First-principles data

| Compound | Space group | expt. | Theory | Remark | Result |
|---|---|---|---|---|---|
| Hf₃ZrTi₅ | P-62m, No. 189 | - | DFT (r2SCAN) | - | largest atomic moment 0.63 μB; magnetisation 0.01 T; size of the spin polarisation at Fermi level 2 %; lead of parallel spins over the best other order -9 meV per magnetic atom |
| VMo6S8 | P1 | - | DFT (r2SCAN) | - | largest atomic moment 2.01 μB; magnetisation 0.06 T; size of the spin polarisation at Fermi level 32 %; lead of parallel spins over the best other order 8 meV per magnetic atom |
| SrNiO₃ | C2/m, No. 12 | - | r2SCAN+U | the magnetic order is undecided | largest atomic moment 0.80 μB; magnetisation 0.00 T; lead of parallel spins over the best other order 0.0 meV per magnetic atom |
| Hf₃TaFe₈ | P3m1, No. 156 | Hf3TaFe8 (P63/mmc): ordered moment = 1.02 μB (for Fe, 2 K, neutron powder diffraction) | DFT (r2SCAN) | - | largest atomic moment 2.56 μB; magnetisation 1.04 T; size of the spin polarisation at Fermi level 17 %; lead of parallel spins over the best other order 45 meV per magnetic atom |
| Gd₂Si₂O₇ | P2₁/c, No. 14 | - | DFT (r2SCAN) | the magnetic order is undecided | largest atomic moment 6.88 μB; magnetisation 0.00 T |
| Sr₄RhSn₂O₁₀ | P2₁/c, No. 14 | - | DFT (r2SCAN) | the magnetic order is undecided | largest atomic moment 0.52 μB; magnetisation 0.05 T; lead of parallel spins over the best other order 0.0 meV per magnetic atom |
| PdAlF5 | C2/c | - | DFT (r2SCAN) | - | largest atomic moment 1.43 μB; magnetisation 0.00 T; lead of parallel spins over the best other order -20 meV per magnetic atom |
| Mg₈Hg₂₂BeRhSe₃₂ | P1, No. 1 | - | r2SCAN+rVV10 | - | largest atomic moment 1.62 μB; magnetisation 0.00 T; lead of parallel spins over the best other order -6 meV per magnetic atom |
| Li4Mn2V3Sb3O16 | Cm | - | r2SCAN+U | - | largest atomic moment 4.22 μB; magnetisation 0.00 T; lead of parallel spins over the best other order -7 meV per magnetic atom |
| Fe₄NiAu₂ | I4/mmm, No. 139 | - | DFT (r2SCAN) | the magnetic order is undecided | largest atomic moment 3.05 μB; magnetisation 1.56 T; size of the spin polarisation at Fermi level 65 %; lead of parallel spins over the best other order 4 meV per magnetic atom |
| CsV₄C₄ | Cmmm, No. 65 | - | DFT (r2SCAN) | the magnetic order is undecided | largest atomic moment 0.29 μB; magnetisation 0.11 T; size of the spin polarisation at Fermi level 9 %; lead of parallel spins over the best other order -1 meV per magnetic atom |
| Ga₃CrO₆ | P2₁/m, No. 11 | - | r2SCAN+U | the magnetic order is undecided | largest atomic moment 2.44 μB; magnetisation 0.33 T; lead of parallel spins over the best other order 0.0 meV per magnetic atom |
| ScMg₂ | P-3m1, No. 164 | - | DFT (r2SCAN) | the magnetic order is undecided | largest atomic moment 0.35 μB; magnetisation 0.09 T; size of the spin polarisation at Fermi level 8 %; lead of parallel spins over the best other order 2 meV per magnetic atom |
| CoNi12Ga2Sb | I4/mmm | - | DFT (r2SCAN) | - | largest atomic moment 2.26 μB; magnetisation 0.43 T; size of the spin polarisation at Fermi level 63 %; lead of parallel spins over the best other order 112 meV per magnetic atom |
| Mn₂FeIr₅ | Amm2, No. 38 | - | DFT (r2SCAN) | - | largest atomic moment 3.38 μB; magnetisation 0.00 T; size of the spin polarisation at Fermi level 0.00 % |
| Ti₃NbCd₂AlPbC₂ | R-3m, No. 166 | - | r2SCAN+rVV10 | - | largest atomic moment 0.11 μB; magnetisation 0.02 T; size of the spin polarisation at Fermi level 7 %; lead of parallel spins over the best other order 9 meV per magnetic atom |
| Cs₃Ta₈Te₄Se₆S₆ | P-6m2, No. 187 | - | DFT (r2SCAN) | the magnetic order is undecided | largest atomic moment 0.16 μB; magnetisation 0.00 T; size of the spin polarisation at Fermi level 0.00 %; lead of parallel spins over the best other order -2 meV per magnetic atom |
| Y₂CuO₄ | Cmce, No. 64 | - | r2SCAN+U+rVV10 | - | largest atomic moment 0.57 μB; magnetisation 0.00 T; lead of parallel spins over the best other order -159 meV per magnetic atom |
| NiCoO₂ | R-3m, No. 166 | - | r2SCAN+U | - | largest atomic moment 2.59 μB; magnetisation 0.31 T; lead of parallel spins over the best other order -86 meV per magnetic atom |
| Sc₂Ru₅RhAl₄ | P-3m1, No. 164 | - | SCAN | the magnetic order is undecided | largest atomic moment 0.12 μB; magnetisation 0.02 T; size of the spin polarisation at Fermi level 11 %; lead of parallel spins over the best other order -1 meV per magnetic atom |
| HfFe₆Ga₆ | Immm, No. 71 | - | DFT (r2SCAN) | - | largest atomic moment 2.53 μB; magnetisation 0.90 T; size of the spin polarisation at Fermi level 42 %; lead of parallel spins over the best other order 28 meV per magnetic atom |
| Rb₇Ce₃EuGdS₁₂ | P2, No. 3 | - | r2SCAN+rVV10 | the magnetic order is undecided | largest atomic moment 6.97 μB; magnetisation 0.23 T; size of the spin polarisation at Fermi level 100 %; lead of parallel spins over the best other order 0.0 meV per magnetic atom |
| Fe₂Ga | Pnma, No. 62 | - | DFT (r2SCAN) | - | largest atomic moment 2.72 μB; magnetisation 1.58 T; size of the spin polarisation at Fermi level 21 %; lead of parallel spins over the best other order 102 meV per magnetic atom |
| Cr₄O₃(AsO₄)₂ | P-1, No. 2 | - | DFT (r2SCAN) | - | largest atomic moment 2.36 μB; magnetisation 0.00 T; lead of parallel spins over the best other order -82 meV per magnetic atom |
| Ta₇V₁₂WS₃₈ | P3, No. 143 | - | DFT (r2SCAN) | the magnetic order is undecided | largest atomic moment 1.60 μB; magnetisation 0.00 T; size of the spin polarisation at Fermi level 0.00 % |
| Mn₉Ag₂Al₅ | P4/mmm, No. 123 | - | DFT (r2SCAN) | the magnetic order is undecided | largest atomic moment 3.83 μB; magnetisation 0.00 T; size of the spin polarisation at Fermi level 0.00 %; lead of parallel spins over the best other order -60 meV per magnetic atom |
| inverse trirutile Cr₂WO₆ | - | ordered moment = 2.14 μB (for Cr, 4.2 K) | DFT (r2SCAN) | - | largest atomic moment 2.36 μB; magnetisation 0.00 T; lead of parallel spins over the best other order -23 meV per magnetic atom |
| Mn13Pt6Sb13 | R3 | - | DFT (r2SCAN) | - | largest atomic moment 4.17 μB; magnetisation 0.90 T; size of the spin polarisation at Fermi level 51 %; lead of parallel spins over the best other order 31 meV per magnetic atom |
| CuVO₂ | C2/m, No. 12 | - | r2SCAN+U | the magnetic order is undecided | largest atomic moment 1.52 μB; magnetisation 0.00 T |
| MnO(SeO4) | C2/c | - | r2SCAN+U+rVV10 | - | largest atomic moment 2.31 μB; magnetisation 0.00 T; lead of parallel spins over the best other order -63 meV per magnetic atom |
| NiRh₃Al₅O | P-4m2, No. 115 | - | DFT (r2SCAN) | - | largest atomic moment 0.08 μB; magnetisation 0.00 T; size of the spin polarisation at Fermi level 13 %; lead of parallel spins over the best other order 6 meV per magnetic atom |
| lacunar spinel GaV₄Se₈ | F-43m, No. 216 | GaV4Se8 (rhombohedral distorted lacunar spinel, R3m): saturation moment per atom = 0.06538 μB (1.8 K, SQUID magnetometry) | DFT (r2SCAN) | - | largest atomic moment 1.28 μB; magnetisation 0.22 T; size of the spin polarisation at Fermi level 76 %; lead of parallel spins over the best other order 11 meV per magnetic atom |